{"formula": "Se₄SnY₂", "sg": "C2/m", "xc": "AM05", "theoretical band gap [eV]": 0.73}
{"formula": "PbS₄Sr₂", "sg": "P2₁/m", "xc": "DFT-PBEsol", "formation energy [eV per atom]": -1.20}
{"formula": "Cu₄MgP₂", "sg": "P4₂/mnm", "xc": "DFT-PBEsol", "formation energy [eV per atom]": -0.26}
{"formula": "FeGe", "sg": "Pm-3m", "xc": "OFR2", "volume [Å³ per atom]": 11.6, "expt.": "FeGe (P213): volume 12.89 Å³/atom (diffraction)"}
{"formula": "Li₃Na₃Po₂Te", "sg": "Imm2", "case": "+1.5% axial strain in the [001] direction", "xc": "DFT-PBEsol", "lowest optical phonon at the zone centre (negative if imaginary) [cm⁻¹]": 40.91, "mean electronic relative permittivity": 5.221, "long-wavelength refractive index (mean over directions)": 2.285}
{"formula": "As₂Ga₃InP₂", "sg": "R3m", "xc": "DD-r2SCANH", "theoretical band gap [eV]": 1.07}
{"formula": "SrSnH6", "sg": "Fm-3m", "xc": "DFT-r2SCAN", "lowest optical phonon at the zone centre (negative if imaginary) [cm⁻¹]": -184.7}
{"formula": "GaOSc₃", "sg": "Pm3̄m", "xc": "DFT-PBEsol", "formation energy [eV per atom]": -1.62}
{"formula": "Ga2BAs3", "sg": "I-4m2", "case": "-1.5% biaxial strain in the (001) plane", "xc": "MS-PBEl", "energy relative to the unstrained cell [meV/atom]": 4.322, "mean in-plane stress, positive in tension [GPa]": -2.596}
{"formula": "WAlS4", "sg": "Cmmm", "case": "+1.8% shear strain between [100] and [001]", "xc": "optPBE-vdW", "lowest optical phonon at the zone centre (negative if imaginary) [cm⁻¹]": -143.1}
{"formula": "Pd₃Pt", "sg": "I4/mmm", "xc": "DFT-HSE06", "remark": "doubtful: it includes the strain energy of another functional's geometry", "energy relative to the Pm-3m structure [meV/atom]": 10.30}
{"formula": "antifluorite lithium oxide", "case": "+3% axial strain in the [001] direction", "xc": "DFT-HSE06", "theoretical smallest direct gap [eV]": 6.954, "energy relative to the unstrained cell [meV/atom]": 4.724, "uniaxial stress, positive in tension [GPa]": 6.322}